Formula	Space group	System	experiment	Theory	Calculated smallest direct gap [eV]
ordered W₀.₅Mo₀.₅O₃	P4/mmm, No. 123	-	-	GGA-PBE	0.256
wurtzite AlN	P63mc	at 10 GPa	AlN (P63mc) at ambient pressure: band gap = 6.1 eV	GGA-PBE	4.452
B₅AlN₆	R3, No. 146	-1% uniaxial strain along [0001]	-	HSE06@PBE	7.120
Sn₂GeSi₃N₈	Pm, No. 6	-	-	GGA-PBE	1.858
zincblende AlSb	-	-	smallest direct gap = 2.3 eV (zincblende, 295 K, critical point E0, electroreflectance)	HSE06 hybrid DFT	2.317
Zn2Sc2O5	P63/mmc	-2.25% biaxial strain in the (11-20) plane	-	GGA-PBE	2.443
alpha-PbO	P4/nmm, No. 129	+1.5% biaxial strain in the (001) plane	unstrained PbO (P4/nmm): smallest direct gap = 2.84 eV (300 K, optical absorption)	DFT-LDA	2.110
Sc2In2GaN5	R3m	+3% uniaxial strain along [0001], other dimensions held	-	r2SCAN meta-GGA	1.630
Na₂TaNbO₆	P4/m, No. 83	+1% biaxial strain in the (001) plane	-	HSE06@PBE	4.007
InGaAl₂S₅O	P1, No. 1	-	-	PBE+rVV10L	1.560
CaAg₂GeO₄	I4̄2m, No. 121	-	-	PBE0@PBE	2.708
Al4Te2SeS	P3m1	-	-	DFT-LDA	1.089
GaSbO4	P3121	on the lattice of GaAsO4	-	PBE0@PBE	4.394
Ag2GaAlO4	C2/m	on the lattice of Na2GaAlO4	-	HSE06@PBE	2.858
TiGe	F4̄3m, No. 216	on the lattice of SnGe	-	HSE06 hybrid DFT	0.951
InPS₂Te₂	C2, No. 5	-	-	r²SCAN+D3(BJ)	0.607